Calculated properties

[HSE06] PdAu2Zn6 (space group C2/m), (100) face, 4.2 Å film (remark: doubtful: it includes the strain energy of another functional's geometry): surface energy = 1.11 J/m²
[r²SCAN+rVV10] In3Ga2AlN6 (space group R3), substitutional cadmium impurity at the gallium site (site 1 of 2), 1 in 4: substitution energy = 3.01 eV
[PBEsol] Hf7Ta (space group Im-3m): density of states within about 0.4 eV of the Fermi level = 1.717 states/eV per atom, highest zone-centre vibration of the computed cell = 139.3 cm⁻¹
[PBEsol] CoSn2 (space group I4/mcm): density of states within about 0.2 eV of the Fermi level = 0.493 states/eV per atom
[mBEEF] NbCu2, film with its surfaces parallel to the (110) planes, about 10 Å thick ({100} on the underlying cubic axes): density of states within about 0.2 eV of the Fermi level = 0.704 states/eV per atom
[OFR2] RuCoAl2 (space group Pmm2): density of states within about 0.4 eV of the Fermi level = 0.600 states/eV per atom
[HSE06] Co2AuSi4 (space group R-3m): density of states within about 0.4 eV of the Fermi level = 0.310 states/eV per atom
[optB88-vdW] CaLaPd2As2 (space group P-3m1), neutral Ca vacancy, 24-atom cell: density of states within about 0.4 eV of the Fermi level = 0.529 states/eV per atom
[MACE-MPA-0+D3(BJ) (machine-learned potential)] KSmPdO3 (space group C2/m): volume = 15.4 Å³ per atom [measured: volume 15.23 Å³/atom (294 K, diffraction)]
[r2SCAN] Hf3ZrSb2As2 (space group P3m1), neutral antimony on the arsenic site (next to 6 Hf), 32-atom cell: density of states within about 0.4 eV of the Fermi level = 0.289 states/eV per atom
[HSE06] AgGa3Al (space group P63mc), neutral Ga vacancy (next to 3 Al and 9 Ga), 40-atom cell, from the pure elements (remark: doubtful: it includes the strain energy of another functional's geometry): formation energy = 0.25 eV
[HISS] Ti2Ni (space group Fd-3m), substitutional silver impurity at the nickel site, 1 in 8: density of states within about 0.4 eV of the Fermi level = 0.515 states/eV per atom
[r²SCAN+SOC] La3Ru2Cu4 (space group C2/m), (010) face, 8.4 Å film (remark: doubtful: it includes the strain energy of another functional's geometry): surface energy = 1.04 J/m²
[r²SCAN+D3(BJ)] Ca2Ti2S5O (space group Fmm2) (remark: doubtful: it includes the strain energy of another functional's geometry): formation energy = -2.06 eV per atom
[r2SCAN] TiMn2O6 (space group P-31m) (remark: not the ground state): lattice constant a = 4.782 Å, lattice constant c = 4.300 Å, density = 4.948 g/cm³, mean distance to the nearest neighbour = 1.892 Å, shortest distance between two atoms = 1.881 Å
[HSE06] V4MoPt5 (space group P4/mmm), substitutional gold impurity at the platinum site (site 2 of 3), 20% Au: density of states within about 0.4 eV of the Fermi level = 0.517 states/eV per atom
[HSE03] ScAgTe2O8 (space group Cmmm), (010) face, 10.7 Å film: computed band gap = 0.89 eV
[HSE06] Ta4VGe3 (space group I4/mcm), (101) face, 11.1 Å film (remark: doubtful: it includes the strain energy of another functional's geometry): surface energy = 2.11 J/m²
[HSE06] In2Al3As4Sb (space group I-4m2), S substituting for As (site 2 of 2), 1 in 12 (remark: doubtful: it includes the strain energy of another functional's geometry): substitution energy = 0.69 eV
[r2SCAN] TlPdF3 (space group Pm-3m), neutral thallium vacancy, 40-atom cell: density of states within about 0.4 eV of the Fermi level = 0.267 states/eV per atom
[r2SCAN] pyrite-type PbO2 (space group Pa-3), (001) face, 8.1 Å film: electron affinity = 7.07 eV
[HISS] Ga2Te5 (space group Cmc21): computed smallest direct gap = 1.560 eV [measured: Ga2Te5 (I4/m): smallest direct gap 1.36 eV (film, optical absorption corrected for scattering)]
[HSE06] Ge7Si7C2 (space group P1): computed widest gap near the Fermi level = 0.231 eV, computed gap between filled and empty levels = 0.231 eV
[HSE06] Hf5TiC6 (space group P-3m1), neutral B interstitial, 36-atom cell, from the pure elements (remark: doubtful: it includes the strain energy of another functional's geometry): formation energy = 1.23 eV